DFT results

At the PBE+D3(BJ) level, NbWS₄ [P6̄m2] ((0001) biaxial strain, ε = -0.5%) shows a density of states within about 0.2 eV of the Fermi level of 0.417 states/eV per atom, an energy relative to the unstrained cell of 0.787 meV/atom and a mean in-plane stress, positive in tension of -1.383 GPa.

At the DFT-PBEsol level, ordered ZnTe₀.₂₅Se₀.₇₅ [R3m] shows a hole mass (harmonic mean over directions) of 0.224 m_e, a shear modulus (Hill average) of 27.30 GPa, a Young's modulus (Hill average) of 71.15 GPa, an elastic constant C11 of 102.8 GPa and an elastic constant C12 of 41.30 GPa.

At the HSE06@PBE level, ordered K₀.₅Li₀.₅NbO₃ [R3m] ((0001) biaxial strain, ε = +1.6%) shows a calculated smallest direct gap of 3.920 eV.

At the DFT-PBEsol level, lead iron tantalate (Pb₂FeTaO₆) [Fm3̄m] (spin polarization neglected) shows a volume of 11.8 Å³/atom.

At the optB88-vdW level, 2H-tungsten diselenide ((0001) biaxial strain, ε = -1.2%) shows a volume of 21.1 Å³/atom. Measurements on unstrained WSe2 (P63/mmc) find a volume of 20.15 Å³/atom (diffraction).

At the SevenNet-0 (machine-learned potential) level, Co2AgTi [P-6m2] (remark: without LO-TO splitting) shows a highest zone-center phonon frequency of 297 cm-1.

At the DFT (LDA) level, tungsten(VI) oxide (WO₃) [P4/nmm] ((001) biaxial strain, ε = +0.8%) shows a lowest optical phonon at the zone centre (negative if imaginary) of -195.0 cm⁻¹.

According to PBE+D3(BJ), ordered TaMoS₂.₅Se₁.₅ [Pm] ((001) biaxial strain, ε = +0.5%) has a volume of 19.1 Å³/atom.